Simulation summary

| crystal | space group | system | measured | theory | result |
|---|---|---|---|---|---|
| tetragonal LiZn2ScSe4 | No. 121 | pressure: 1 GPa | - | SG4 | calculated min. direct gap 2.187 eV |
| NaBrF2 | P63/mmc | - | - | GGA-PBEsol | calculated min. direct gap 1.502 eV |
| monoclinic LaYO4 | No. 8 | - | - | OFR2 | calculated min. direct gap 3.818 eV |
| triclinic C4F12P2 | No. 2 | pressure: 1.5 GPa | - | DD-PBE0 | calculated min. direct gap 7.305 eV |
| Cs2CdS2 | Ibam | +1.6% biaxial strain in the (010) plane, other dimensions held | - | r2SCAN50 | calculated min. direct gap 5.574 eV |
| rhombohedral InGaSe2 | No. 160 | - | - | HSE06+D3(BJ) | calculated min. direct gap 1.319 eV; directional harmonic mean hole mass ⟨1/m_h*⟩⁻¹ 0.272 m_e; modulus of rigidity (Hill average) 20.70 GPa; aggregate Young's modulus Y (VRH) 51.79 GPa; elastic stiffness c11 89.29 GPa; elastic stiffness c12 26.23 GPa |
| NbS2H | R3m | - | - | HSE06+D3(BJ) | calculated min. direct gap 2.628 eV |
| monoclinic cesium hydrosulfide | No. 11 | - | - | LDA | calculated min. direct gap 2.796 eV |
| tetragonal K2AgNbO4 | No. 82 | cell parameters taken from K2NaNbO4 | - | HSE | calculated min. direct gap 4.443 eV |
| InAlN2 | P3m1 | +0.5% biaxial strain in the (11-20) plane | Al0.5In0.5N (alloy, wurtzite, P63mc): optical gap = 2.56 eV (film, sputtered on sapphire, degenerate n-type 10^20-10^21 cm-3, Burstein-Moss shifted) | GW (G0W0@r2SCAN) | calculated min. direct gap 2.083 eV |
| alpha-nitrogen | No. 205 | pressure: 3 GPa | N2 (Pa-3): optical gap = 8.5 eV (film, 6 K, VUV absorption) | HSE06+D3 | calculated min. direct gap 9.070 eV |
| trigonal MgHgTe2 | No. 156 | cell parameters taken from CdHgTe2 | - | r2SCAN+SOC | calculated min. direct gap 0.341 eV |